Calculated properties

| Formula | Space group | System | lab value | Functional | Remark | Result |
|---|---|---|---|---|---|---|
| BaSr₃Ce₂O₆ | #5 | - | - | DFT-PBEsol | - | mean distance from the Ce site to its 6 nearest neighbours 2.468 Å |
| W₆CoPtNi₄ | #38 | -3% (100) biaxial strain | - | DFT-r2SCAN | - | density of states within about 0.4 eV of the Fermi level 0.753 states/eV per atom; energy relative to the unstrained cell 49.82 meV/atom; mean in-plane stress, positive in tension -20.58 GPa |
| NaAgTlAlS₄ | #82 | - | - | PET-OMat-S (machine-learned potential) | - | lowest optical phonon at the zone centre (negative if imaginary) 43.56 cm⁻¹ |
| ScCrB4 | Cmmm | - | - | PET-OMat-S (machine-learned potential) | - | shear modulus (Hill average) 198.4 GPa; Young's modulus (Hill average) 458.7 GPa; Poisson's ratio (Hill average) 0.156; longitudinal speed of sound in a polycrystal 10.60 km/s; transverse speed of sound in a polycrystal 6.767 km/s; elastic Debye temperature 1066 K |
| HfWO₅ | #12 | +1% [001] uniaxial strain | - | PET-OMAD-S (machine-learned potential) | - | volume 14.0 Å³/atom |
| Mg₂Zn₃Te₅ | #44 | - | - | DFT-HSE06 | - | volume 30.8 Å³/atom |
| ZnIn3AsSe4 | P1 | P1 order with 44% unlike pairs | - | PET-OMAD-S (machine-learned potential) | - | volume 27.1 Å³/atom |
| C22H14N2 | P21/c | - | volume 9.59 Å³/atom (293 K, diffraction) | BEEF-vdW | - | volume 10.3 Å³/atom |
| BeZrIrAl | #216 | - | - | DFT-HSE06 | - | formation energy -0.76 eV/atom |
| RhCu | #221 | - | - | optB86b-vdW | - | net magnetic moment 0.45 μB/atom |
| Mg₄Sb₂N | #139 | - | - | DFT-PBEsol | - | elastic constant C33 122.5 GPa; elastic constant C44 6.92 GPa; Poisson's ratio (Hill average) 0.368; longitudinal speed of sound in a polycrystal 4.585 km/s; transverse speed of sound in a polycrystal 2.092 km/s; elastic Debye temperature 262.3 K |
| FePt₄Zn | #123 | -1.5% (001) biaxial strain | - | SCAN+rVV10 | - | volume 13.8 Å³/atom |
| Ag₂Au₅ | #166 | - | - | AM05 | - | volume 17.1 Å³/atom |
| Nb₅Ga₆ | #65 | - | - | PET-MAD-S 1.6 (machine-learned potential) | without LO-TO splitting | highest zone-center phonon frequency 322 cm-1 |
| ScPd₂Sb | #225 | - | - | r²SCAN+SOC | - | volume 17.7 Å³/atom |
| CoNiFe₆ | #65 | sheared by +6.75% between the [010] and [100] axes | - | DFT-r2SCAN | - | density of states within about 0.2 eV of the Fermi level 0.579 states/eV per atom; spin polarisation near the Fermi level -55.83 %; largest spin moment on one atom 2.861 μB; energy relative to the unstrained cell 20.41 meV/atom; shear stress 8.632 GPa |
| Sn₃Ge₃Se₅Te | #99 | +1.6% biaxial strain in (001), no Poisson relaxation | - | DFT-HSE06 | - | calculated smallest direct gap 0.625 eV; energy relative to the unstrained cell 5.240 meV/atom; mean in-plane stress, positive in tension 2.046 GPa |
| MgGaAlSe2TeS | P1 | - | - | optB88-vdW | doubtful: it includes the strain energy of another functional's geometry | formation energy -0.93 eV/atom |
| HfCoGe2 | P4/nmm | - | - | DFT-PBEsol | - | density of states within about 0.2 eV of the Fermi level 0.524 states/eV per atom; shear modulus (Hill average) 84.53 GPa; Young's modulus (Hill average) 212.3 GPa; elastic constant C11 235.5 GPa; elastic constant C12 100.3 GPa; elastic constant C13 108.9 GPa |
| Y₂MnZrS₆ | #146 | spin spiral, turn angle 120° | - | DFT-PBEsol | - | net magnetic moment 0.00 μB/atom |
| V₂CrSi₆ | #21 | +3% biaxial strain in (100), no Poisson relaxation | - | OFR2 | - | calculated band gap 0.00 eV |
| MoPtAl | Cmmm | - | - | SevenNet-l3i5 (machine-learned potential) | doubtful: it relaxed to a cell whose proportions differ from the given one's by over 8% | lowest optical phonon at the zone centre (negative if imaginary) 34.81 cm⁻¹ |
| MgAgScSe₃ | #8 | - | - | DFT-PBEsol | doubtful | mean electron effective mass 0.32 m_e |
| C₆H₁₀INO₂ | #2 | under 8 GPa | C6H10INO2 (P-1) at ambient pressure: volume 10.57 Å³/atom (293 K, diffraction) | HSE06+D3(BJ) | - | volume 7.5 Å³/atom |